Ag1 Si1 Y1 [P-62m] by PET-MAD-S 1.6 (machine-learned potential) -> modulus of rigidity (Hill average) 52.10 GPa, VRH-averaged elastic modulus E 129.7 GPa, C11 143.3 GPa, C12 45.50 GPa, C13 59.03 GPa, C33 147.7 GPa
Cd1 Mg4 O5 [Cm] by PET-OMat-S (machine-learned potential) -> modulus of rigidity (Hill average) 42.67 GPa, VRH-averaged elastic modulus E 113.1 GPa
Fe2CoNi [Fm-3m] by EAM (force field) -> modulus of rigidity (Hill average) 54.35 GPa, VRH-averaged elastic modulus E 146.2 GPa, C11 177.8 GPa, C12 146.3 GPa, C44 116.2 GPa, isotropic Poisson ratio (VRH) 0.345
Ce1 O2 [I4_1/amd] by PET-OMat-S (machine-learned potential) -> modulus of rigidity (Hill average) 21.87 GPa, VRH-averaged elastic modulus E 61.80 GPa, ΔE vs. fluorite phase 124.8 meV atom⁻¹; vs expt.: Ce1 O2 (Fm-3m): Young's modulus = 215 GPa (polycrystal, nanoindentation); Ce1 O2 (cubic fluorite, Fm-3m): shear modulus = 82.7 GPa (ceramic, ultrasonic shear sound speed and XRD density)
Co4 Ti1 W1 [F-43m] by MACE-MPA-0 (machine-learned potential) -> modulus of rigidity (Hill average) 80.86 GPa, VRH-averaged elastic modulus E 214.8 GPa, C11 299.9 GPa, C12 163.0 GPa, C44 90.37 GPa, isotropic Poisson ratio (VRH) 0.328
C1 S1 Sc2 [P3m1] by GGA-PBEsol -> modulus of rigidity (Hill average) 19.54 GPa, VRH-averaged elastic modulus E 54.36 GPa, C11 109.8 GPa, C12 66.33 GPa, C13 69.89 GPa, C44 17.24 GPa
Al1 N4 Sc3 [P3m1], in the unit cell of In3AlN4 by MACE-MPA-0 (machine-learned potential) -> modulus of rigidity (Hill average) 47.51 GPa, VRH-averaged elastic modulus E 121.8 GPa, C11 175.3 GPa, C12 66.89 GPa, C13 60.96 GPa, C33 121.9 GPa
SC16 AlAs by MACE-MPA-0 (machine-learned potential) -> modulus of rigidity (Hill average) 34.55 GPa, VRH-averaged elastic modulus E 87.51 GPa, total energy per atom referenced to the wurtzite (B4) structure 146.9 meV atom⁻¹, isotropic Poisson ratio (VRH) 0.266, theoretical Vickers hardness (Hv, empirical model) 5.218 GPa, isotropic aggregate VP 5.289 km/s; vs expt.: AlAs (F-43m): shear modulus = 44 GPa, Young's modulus = 116 GPa, Poisson's ratio = 0.27, longitudinal speed of sound = 5.7 km/s (approximate, derived from GaAs/AlAs superlattice line frequencies with elastic model, along growth axis, Raman folded acoustic phonons); AlAs (zincblende, F-43m): Vickers hardness = 5 GPa
N2 Ti1 V1 [Pmm2] by SevenNet-l3i5 (machine-learned potential) -> modulus of rigidity (Hill average) 138.0 GPa, VRH-averaged elastic modulus E 356.2 GPa, isotropic Poisson ratio (VRH) 0.290, isotropic aggregate VP 9.052 km/s, speed of sound (shear waves, polycrystal) 4.919 km/s, elastic Debye temperature θD 778.8 K
In5As3Sb2 [Imm2] by SevenNet-0 (machine-learned potential) -> modulus of rigidity (Hill average) 13.52 GPa, VRH-averaged elastic modulus E 36.38 GPa
Co1 Mn1 Ni6 [Pmm2] by PET-OMat-S (machine-learned potential) -> modulus of rigidity (Hill average) 82.35 GPa, VRH-averaged elastic modulus E 209.8 GPa
Si1 Sn7 [P3m1] by r²SCAN -> modulus of rigidity (Hill average) 27.06 GPa, VRH-averaged elastic modulus E 67.86 GPa, C11 84.08 GPa, C12 30.78 GPa, C13 21.61 GPa, C33 97.22 GPa